At the HSE06@PBE level, Ge5SiN8 (space group F-43m) ((111) biaxial strain, ε = +3%) shows a theoretical VBM–CBM gap of 2.44 eV.
When BaFI (P4/nmm) is measured, the volume is 28.74 Å³/atom (diffraction). According to PBEsol, matlockite-type BaFI (space group P4/nmm) has a mean atomic volume of 27.9 A^3/atom.
At the LDA level, KCo2Mg9 (space group P6/mmm) (lattice parameters set to KCo2In9 values) shows a DOS within ~0.4 eV of EF of 0.665 states/eV per atom.
At the PBEsol level, Hf2N2O (space group C2/c) ((001) biaxial strain, ε = -2%) shows an energy relative to the unstrained structure of 15.41 meV atom⁻¹ and a mean biaxial stress (tension positive) of -10.08 GPa.
According to PBEsol, Ge3Si3C2 (space group Pmm2) ((001) biaxial strain, ε = +2.4%) has a longest Ge bond length in the first coordination shell of 2.398 angstrom and a strain perpendicular to the (001) plane of -2.201 %.
According to rSCAN, Hf3CN2 (space group C2/m) (C2/m chemical order, 50% hetero-pairs) (remark: doubtful: it includes the strain energy of another functional's geometry) has an E_f of -1.80 eV/atom.
At the PBE level, Ti5Nb (space group Pmmm) ((010) biaxial strain, ε = +2.4%) shows a DOS within ~0.2 eV of EF of 1.900 states/eV per atom and a mean biaxial stress (tension positive) of 0.994 GPa.
According to PBE+D3(BJ), Fe2SSe (space group P4mm) (remark: doubtful) has a mean atomic volume of 16.6 A^3/atom.
At the PET-OMat-S (machine-learned potential) level, Cd5Hg3S7Se (space group R3m) (uniaxially strained by +1.5% along [0001]) shows a mean atomic volume of 27.1 A^3/atom.
Measurements on unstrained C (diamond, Fd-3m) find a hole mass of 1.1 m_e (300 K). According to PBE, lonsdaleite (carbon) (space group P6_3/mmc) ((0001) biaxial strain, ε = -0.8%) has a reciprocal of the direction-averaged inverse hole effective mass of 0.459 m0, an energy relative to the unstrained structure of 3.109 meV atom⁻¹ and a mean biaxial stress (tension positive) of -10.63 GPa.
According to PBEsol, HfMnB (space group P-62m) has a DOS within ~0.2 eV of EF of 0.636 states/eV per atom, a spin polarisation near the Fermi level of -26.17 % and a maximum site-projected spin moment of 1.575 Bohr magnetons.
At the MACE-MPA-0 (machine-learned potential) level, β-quartz silicon(IV) oxide shows a relative total energy (I4/mmm phase taken as zero) of 3.00 meV atom⁻¹.
At the PBEsol level, CaTiCl5 (space group C2/c) shows a mean atomic volume of 25.7 A^3/atom.
According to PBE, Sc2AlInN4 (space group Pmm2) ((001)-plane biaxial strain: -2.4%, cell clamped out of plane) has a theoretical Eg (direct) of 1.309 eV.
At the PBE level, manganese monotelluride (MnTe) (space group P6_3/mmc) ((0001) biaxial strain, ε = -1.2%) shows a magnetization M of 0.95 Bohr magnetons per atom.
At the MACE-MPA-0 (machine-learned potential) level, L12 Fe3Ni (space group Pm-3m) shows a mean atomic volume of 11.6 A^3/atom.
At the HSE06@PBE level, rubidium silicofluoride (Rb2SiF6) (space group Fm-3m) shows a theoretical Eg (direct) of 9.582 eV.
In the lab, CaSe (Fm-3m) shows a smallest direct gap of 4.9 eV. At the GW (G0W0@LDA) level, rock-salt calcium monoselenide shows a theoretical Eg (direct) of 4.432 eV.
According to PW91, WMo3N4 (space group P-6m2) has a DOS at the Fermi level of 0.340 states/eV per atom.
In the lab, unstrained AgTlI2 (I4/mcm) shows a volume of 33.30 Å³/atom (diffraction). According to SevenNet-0 (machine-learned potential), AgTlI2 (space group I4/mcm) ((001) biaxial strain, ε = -0.5%) has a mean atomic volume of 35.4 A^3/atom.
According to LDA, Bi4P3Cl3 (space group C2/m) has a theoretical VBM–CBM gap of 0.00 eV.
According to PBE, AuHF2 (space group P4/mmm) has a volumetric mass density of 6.234 g/cm³, a ⟨dNN⟩ of 1.932 angstrom, a lattice parameter a of 4.256 angstrom, a c of 3.471 angstrom and an avg. NN distance at the Au site (2 neighbors) of 1.735 angstrom.
According to PBEsol, Pd4PtGe (space group P-6m2) (lattice parameters set to Co4PtGe values) has a theoretical VBM–CBM gap of 0.00 eV.
According to PBEsol, Pt4GeSi3 (space group Pm) has a DOS within ~0.2 eV of EF of 0.231 states/eV per atom, a Voigt–Reuss–Hill shear modulus of 69.49 GPa and an E_VRH of 185.4 GPa.